PET-OMat-S (machine-learned potential) run on SnSiGe2 (space group P3m1), -1.5% uniaxial strain along [11-20] finished: strain energy = 1.908 meV per atom, σ_uniaxial (tensile > 0) = -1.503 GPa
PET-OMat-S (machine-learned potential) run on PtSi2C2Sn (space group Imm2), +1% uniaxial strain along [100] finished: strain energy = 1.203 meV per atom, σ_uniaxial (tensile > 0) = 2.636 GPa
r²SCAN run on Sr2HfSnO6 (space group P4/mmm), at 2 gigapascals finished: calculated bandgap energy = 3.7 eV
PBE+U run on Gd3CuSi2 (space group Pnma) finished: magnetization M = 3.8 μB per atom
GGA-PBE run on TiO2 (titanium dioxide) (space group Pbcn), in the unit cell of SnO2 finished: calculated bandgap energy = 2.2 eV [experimental value: TiO2 (Pbcn): band gap 3.18 eV (powder, nanostructure, valence-loss EELS and UV-VIS diffuse reflectance)]
GGA-PBEsol run on GeSi5 (space group Cm), (001)-plane biaxial strain: -1.2% finished: calculated min. direct gap = 0.334 eV
GGA-PBE run on ilmenite lithium niobate finished: formation energy = -2.5 eV atom⁻¹ [experimental value: LiNbO3 (rhombohedral, R3c): formation enthalpy -1342 kJ/mol (powder, 298 K, oxide melt solution calorimetry with thermochemical cycle)]
HSE run on Na2NiTiO4 (space group P2/m), (100)-plane biaxial strain: -0.75% finished: magnetization M = 0.2 μB per atom
GGA-PBE run on ordered In0.5Ga1.5O3 (space group Cm), +1.6% [001] uniaxial strain finished: strain energy = 1.732 meV per atom, σ_uniaxial (tensile > 0) = 3.057 GPa
r²SCAN run on TiPtSi4 (space group Amm2) (remark: doubtful: it includes the strain energy of another functional's geometry) finished: formation energy = -0.1 eV atom⁻¹
r²SCAN run on BaCd2PAs (space group P4mm) finished: ρ = 5.166 g/cm^3, nearest-neighbor distance averaged over all atoms = 2.770 angstrom, lattice constant a = 4.502 angstrom, cell parameter along the c axis = 7.421 angstrom, ⟨d⟩ from the Cd site to its 8 NNs = 2.971 angstrom
SevenNet-0 (machine-learned potential) run on In4Al4NP7 (space group Cm) finished: formation energy = -0.4 eV atom⁻¹
rVV10 run on NiCu2Al6 (space group P-3m1) finished: density of states N(E) averaged over approximately EF ± 0.2 eV = 0.327 states/eV per atom
HSE06@PBE run on PbSnS2, two-dimensional (2D) nanosheet, under an in-plane biaxial strain of -0.75% finished: calculated bandgap energy = 1.8 eV
LDA run on In5GaN6 (space group P31m), +3% [1-100] uniaxial strain finished: lattice constant a = 6.090 angstrom, cell parameter along the c axis = 5.538 angstrom, ρ = 6.944 g/cm^3, nearest-neighbor distance averaged over all atoms = 2.057 angstrom, smallest first-neighbour distance of indium = 2.126 angstrom, maximum distance from In to its first-shell neighbors = 2.183 angstrom
GGA-PBE run on VSe2 (vanadium diselenide), two-dimensional (2D) nanosheet, uniaxially strained by -1.5% along a shortest lattice vector (remark: doubtful) finished: magnetization M = 0.2 μB per atom
PBE+U run on Cs3Ni2F9 (space group P63/mmc) finished: formation energy = -2.5 eV atom⁻¹
GGA-PBE run on TaMoCo6 (space group P4/mmm) finished: density of states N(E) averaged over approximately EF ± 0.2 eV = 0.981 states/eV per atom
GGA-PBEsol run on CSiO4 (space group F-43m) finished: bulk elastic modulus = 185 GPa
HSE run on ordered Zr0.5Ti0.5O2 (space group I-4m2) finished: calculated bandgap energy = 3.6 eV [experimental value: Zr0.5Ti0.5O2 (alloy, Pbcn): band gap 3.65 eV (diffuse reflectance at room temperature)]
r²SCAN run on InGa2BN4 (space group P3m1) finished: calculated min. direct gap = 1.186 eV
GFN1-xTB (tight binding) run on Co2NiSi6 (space group P-3m1) finished: mean atomic volume = 14 Å³ per atom
GGA-PBEsol run on AgBP2S6, two-dimensional (2D) nanosheet, under an in-plane biaxial strain of -0.75% finished: IP = 5.7 eV
PET-OMAD-S (machine-learned potential) run on Ti4CdAlC2 (space group P-6m2), ε_biax = +1.6% in the (10-10) plane, all other strains zero finished: strain energy = 6.176 meV per atom, ⟨σ∥⟩ (tension positive) = 4.226 GPa